DFT results

Calculations on TiNbCo$_4$Al$_2$ in Pmm2 (+1% uniaxial strain along [001]) with RPBE yield a density of states within about 0.2 eV of the Fermi energy of 0.950 states/eV per atom.
With r2SCAN meta-GGA, we obtain for hexagonal close-packed Ti a density of states within about 0.2 eV of the Fermi energy of 0.902 states/eV per atom and an average v$_F$ of 3.159 10⁵ m/s.
Calculations on TlCrS$_2$ in R3m with DFT (PBE) yield a density of states within about 0.2 eV of the Fermi energy of 0.399 states/eV per atom, an average v$_F$ of 2.622 10⁵ m/s, a spin polarisation near the Fermi level of 52.39 % and a largest local magnetic moment (spin contribution) of 2.813 μ_B.
Calculations on NiZnSn$_2$ in P$\bar{3}$m1 (-0.5% biaxial strain in the (11-20) plane) with DFT (PBEsol) yield a density of states within about 0.2 eV of the Fermi energy of 0.381 states/eV per atom, an average v$_F$ of 8.985 10⁵ m/s, a strain energy of 0.423 meV atom⁻¹ and a mean in-plane stress σ$_∥$ (positive = tensile) of -0.699 GPa.
With r2SCAN meta-GGA, we obtain for ZrMoC2 in P4/mmm a density of states within about 0.2 eV of the Fermi energy of 0.411 states/eV per atom, an average v$_F$ of 6.507 10⁵ m/s, an arithmetic mean of the Voigt and Reuss shear moduli of 186.3 GPa, an E$_{VRH}$ of 457.3 GPa, a single-crystal elastic constant C11 of 501.6 GPa and a single-crystal elastic constant C12 of 206.7 GPa.
With vdW-DF-cx, we obtain for ScZrRu$_3$Ni$_3$ in P$\bar{4}$m2 a density of states within about 0.2 eV of the Fermi energy of 0.997 states/eV per atom.
With revPBE, we obtain for Ni2Ge in P63/mmc (at 10 GPa) (remark: doubtful: the average over energy may be far from the value at the Fermi level itself, and can even change the other way) a density of states within about 0.2 eV of the Fermi energy of 0.623 states/eV per atom.
Calculations on HfMnB in P$\bar{6}$2m with DFT (PBE) yield a density of states within about 0.2 eV of the Fermi energy of 0.606 states/eV per atom, a spin polarisation near the Fermi level of -23.94 % and a largest local magnetic moment (spin contribution) of 1.569 μ_B.
With DFT-LDA, we obtain for Fe$_3$Al in Fm$\bar{3}$m a density of states within about 0.2 eV of the Fermi energy of 0.890 states/eV per atom, an average v$_F$ of 2.427 10⁵ m/s, a spin polarisation near the Fermi level of -35.90 % and a largest local magnetic moment (spin contribution) of 2.329 μ_B. As measured, it has an ordered moment of 1.5 μB (for Fe).
Calculations on AuAg$_2$CuIn in R3m (at 4 GPa) with r2SCAN meta-GGA (remark: doubtful) yield a density of states within about 0.2 eV of the Fermi energy of 0.248 states/eV per atom.
Calculations on blue gold (AuIn$_2$) (+0.5% biaxial strain in the (001) plane) with rSCAN yield a density of states within about 0.2 eV of the Fermi energy of 0.329 states/eV per atom and an average v$_F$ of 12.02 10⁵ m/s.
With DFT (PBE), we obtain for WGe$_2$ in I4/mmm (+1% biaxial strain in the (100) plane, other dimensions held) a density of states within about 0.2 eV of the Fermi energy of 0.316 states/eV per atom, an average v$_F$ of 4.603 10⁵ m/s, a strain energy of 3.868 meV atom⁻¹ and a mean in-plane stress σ$_∥$ (positive = tensile) of 3.957 GPa.
Calculations on ReSSe in P-6m2 with DFT-LDA yield a density of states within about 0.2 eV of the Fermi energy of 0.775 states/eV per atom.
Calculations on LaCo2Si in R-3m (on the lattice of LaPt2Si) with DFT (PBE) yield a density of states within about 0.2 eV of the Fermi energy of 1.617 states/eV per atom, an average v$_F$ of 1.951 10⁵ m/s, a spin polarisation near the Fermi level of -46.27 % and a largest local magnetic moment (spin contribution) of 0.976 μ_B.
With optB86b-vdW, we obtain for Si$_4$GeC$_3$ in P$\bar{4}$3m (remark: doubtful) a density of states within about 0.2 eV of the Fermi energy of 0.115 states/eV per atom.
Calculations on Hf$_2$InC MAX phase in P6$_3$/mmc with r2SCAN meta-GGA yield a density of states within about 0.2 eV of the Fermi energy of 0.228 states/eV per atom.
Calculations on RuMoN$_2$ in R$\bar{3}$m with DFT (PBEsol) yield a density of states within about 0.2 eV of the Fermi energy of 0.673 states/eV per atom and an average v$_F$ of 4.746 10⁵ m/s.
Calculations on Cd$_2$STe in P4/mmm with DFT (PBE) yield a density of states within about 0.2 eV of the Fermi energy of 0.226 states/eV per atom and an average v$_F$ of 4.909 10⁵ m/s.
With DFT (PBEsol), we obtain for monoclinic CoGe (+4.5% biaxial strain in the (001) plane) a density of states within about 0.2 eV of the Fermi energy of 0.782 states/eV per atom.
Calculations on W3Mo in P2/m (+1.5% uniaxial strain along [100]) with WC yield a density of states within about 0.2 eV of the Fermi energy of 0.496 states/eV per atom.
Calculations on VMnB in Fmmm (on the lattice of NbMnB) with r2SCAN meta-GGA yield a density of states within about 0.2 eV of the Fermi energy of 0.812 states/eV per atom, a spin polarisation near the Fermi level of 10.32 % and a largest local magnetic moment (spin contribution) of 2.628 μ_B.
With DFT (PBEsol), we obtain for La$_2$Co$_3$ in Cmce (+2% biaxial strain in the (001) plane) a density of states within about 0.2 eV of the Fermi energy of 0.973 states/eV per atom, a spin polarisation near the Fermi level of -31.32 %, a strain energy of 1.349 meV atom⁻¹ and a mean in-plane stress σ$_∥$ (positive = tensile) of 0.623 GPa.
Calculations on hcp Ag in P63/mmc (+1.5% biaxial strain in the (11-20) plane, other dimensions held) with r²SCAN+D3(BJ) yield a density of states within about 0.2 eV of the Fermi energy of 0.278 states/eV per atom and an average v$_F$ of 13.89 10⁵ m/s.
With TPSS, we obtain for ZrNiH2 in Cmmm a density of states within about 0.2 eV of the Fermi energy of 0.444 states/eV per atom.